First-principles data

formula & space group & lab value & theory & remark & formation energy from the elements [eV atom⁻¹] \\
\hline
tetragonal AgScSe₂ (silver scandium selenide) & P4₂/m & - & HSE & - & -1.1 \\
trigonal PbSnZn₂Te₄ (lead tin zinc telluride) & P3m1 & - & PET-MAD-S 1.6 (machine-learned potential) & - & -0.4 \\
orthorhombic intermetallic Hf₂Zn₃Al₃ & Pmmm & Hf2Zn3Al3 (alloy, Pm-3m): formation enthalpy = -360.8 kJ/mol (300 K, direct drop calorimetry) & GGA-PBEsol & - & -0.4 \\
monoclinic Y₃ScAl₄O₁₂ (yttrium scandium aluminum oxide) & Pm & - & GGA-PBEsol & - & -3.4 \\
Li2TaO3 & C2/c & - & LDA & doubtful: it includes the strain energy of another functional's geometry & -2.8 \\
tetragonal SrCd₄Ge₃ (strontium cadmium germanide) & P4/mmm & - & r²SCAN & - & -0.2 \\
trigonal ordered MnSb₀.₅As₀.₂₅P₀.₂₅ & P3̄m1 & - & r²SCAN & - & -0.2 \\
tetragonal ordered PbSn₀.₅Si₀.₅P₂ & I4̄ & - & PET-OMat-S (machine-learned potential) & - & 0.0 \\